First-principles data

Calculations on BaCdTiTe₄ (space group Ama2, no. 40) with HSE06 hybrid DFT yield a computed least direct gap of 2.20 eV and a computed band gap with spin-orbit coupling of 2.04 eV.

Calculations on SiO₂ (space group I4̄3m, no. 217) with HSE06 hybrid DFT yield a computed least direct gap of 7.68 eV. In experiments on SiO2 (P42/mnm), the optical gap is 8.75 eV (single crystal, 290 K, optical absorption threshold).

Calculations on Li2CaTiO4 (space group Pnma) with HSE06 hybrid DFT yield a computed least direct gap of 6.47 eV.

With HSE06 hybrid DFT, we obtain for Mg₃CdS₄ (space group I4/mmm, no. 139) a computed least direct gap of 3.00 eV and a computed band gap with spin-orbit coupling of 1.95 eV.

With HSE06 hybrid DFT, we obtain for zinc-blende GeSi (space group F-43m) a computed least direct gap of 2.55 eV.

Calculations on MgBeAl₄Si₂N₈ (space group Pm, no. 6) with HSE06 hybrid DFT yield a computed least direct gap of 6.12 eV.

Calculations on Na₃Zn₂SbO₆ (space group C2/m, no. 12) with HSE06 hybrid DFT yield a computed least direct gap of 4.12 eV and a computed band gap with spin-orbit coupling of 3.99 eV.

Calculations on Sc2Ge2O7 (space group P41212) with HSE06 hybrid DFT yield a computed least direct gap of 5.93 eV and a computed band gap with spin-orbit coupling of 5.93 eV.

With HSE06 hybrid DFT, we obtain for Ba2AlTaO6 (space group Fm-3m) a computed least direct gap of 5.18 eV.

With HSE06 hybrid DFT, we obtain for ZnBeTe2 (space group Pna21) a computed least direct gap of 2.76 eV.

Calculations on Ag₂CuPS₄ (space group P4̄2₁m, no. 113) with HSE06 hybrid DFT yield a computed least direct gap of 2.50 eV, a computed band gap with spin-orbit coupling of 2.28 eV, a density of 4.46 g/cm³ and an energy above competing phases of 9 meV/atom.

With HSE06 hybrid DFT, we obtain for Ti₂Os₄SnGe (space group P4/mmm, no. 123) a computed least direct gap of 0.63 eV and a computed band gap with spin-orbit coupling of 0.60 eV.